DFT results

Calculations on MoTeS4 (P2/m) (+3% biaxial strain in the (100) plane) with PBEsol+DMFT yield a calculated band gap of 0.00 eV.
With HSE06, we obtain for LaNiCuSi (P63mc) a calculated band gap of 0.00 eV.
Calculations on Sc2CoIn (Cmmm) with r2SCAN (remark: doubtful: it relaxed to a cell whose proportions differ from the given one's by over 8%) yield a volume of 19.1 Å³/atom.
Calculations on YAuOS (Cmme) with LDA (remark: doubtful: the gap is so narrow that the bands may be inverted) yield a hole mass (harmonic mean over directions) of 0.259 m_e.
Calculations on NiIn2 (Fm-3m) (on the lattice of AuIn2) with r2SCAN yield a mean distance to the nearest neighbour of 2.847 Å and a mean distance from the Ni site to its 8 nearest neighbours of 2.847 Å.
Calculations on NbTiSi4 (C2/m) with HISS yield a density of states within about 0.2 eV of the Fermi level of 0.293 states/eV per atom, a shear modulus (Hill average) of 126.3 GPa, a Young's modulus (Hill average) of 306.9 GPa, a Poisson's ratio (Hill average) of 0.215, a longitudinal speed of sound in a polycrystal of 8.338 km/s and a transverse speed of sound in a polycrystal of 5.023 km/s.
Calculations on Li2MgZnBi2 (P-4m2) (on the lattice of Li2MgZnSb2) with BEEF-vdW (remark: without LO-TO splitting) yield a highest zone-center phonon frequency of 283 cm-1.
With r2SCAN, we obtain for CaNi2Al (R-3m) a resistivity times mean free path, ρλ (in the basal plane) of 7.755 10⁻¹⁶ Ω m² and a resistivity times mean free path, ρλ (along c) of 35.12 10⁻¹⁶ Ω m².
With LDA, we obtain for Cu3Al (P6_3/mmc) a density of states within about 0.2 eV of the Fermi level of 0.306 states/eV per atom and an energy relative to the Fm-3m structure of -23.81 meV/atom.
Calculations on P2S (C2/m) with rVV10 yield a highest zone-centre vibration of the computed cell of 502.9 cm⁻¹.
Calculations on L21 TiNi2Sn with r²SCAN+rVV10 yield a formation energy of -0.46 eV/atom. In experiments on TiNi2Sn (Fm-3m), the formation enthalpy is -187 kJ/mol, or -0.485 eV/atom (298 K, direct reaction calorimetry).
Calculations on BAl4As4Sb (I-4m2) with r2SCAN (remark: doubtful) yield a static dielectric constant of 11.7.